compound; symmetry; system; theory; result; experiment
Pd3PtIn4; Im-3m; -; DFT-PBEsol; bulk elastic modulus 144 GPa; -
Sr2Cu; -; slab model of the (110) surface, ~8 Å thick, outermost Cu replaced by Mg; DFT-PBEsol; "average distance from each atom to its closest neighbor 3.309 angstrom; z_max − z_min of the atomic positions 5.964 angstrom; distance from a substituted site to the nearest host atom in the film 3.345 angstrom"; -
RhAsTe; -; slab model of the (001) surface, ~12 Å thick, outermost As replaced by P; WC; electron affinity (EA) 4.79 eV; -
Pb3SeTe2; Pmmn; (010) surface, 9.5 Å film; DFT-PBEsol; electron affinity (EA) 3.82 eV; -
Y3Pt; Pnma; (001) surface, 6.4 Å film; HISS; calculated band gap E_g 0.00 eV; -
SrCaAuZn3; Cm; -; DFT-PBEsol; density of states N(E) averaged over approximately E_F ± 0.4 eV 0.573 states/eV per atom; -
monoclinic zirconia; P2_1/c; Mn_Zr defect, sublattice concentration 1/8; HISS; "calculated largest energy gap near the Fermi level 3.950 eV; calculated energy separation between the highest filled and lowest empty states 3.950 eV; total spin moment m_s of the cell 3 μ_B; maximum site-projected spin moment 2.825 μ_B"; undoped ZrO2 (P21/c): band gap = 5.5 eV
WMn2; Fd-3m; neutral W_Mn defect, W-rich environment, 24 atoms per supercell; DFT-r2SCAN; formation energy 1.15 eV; -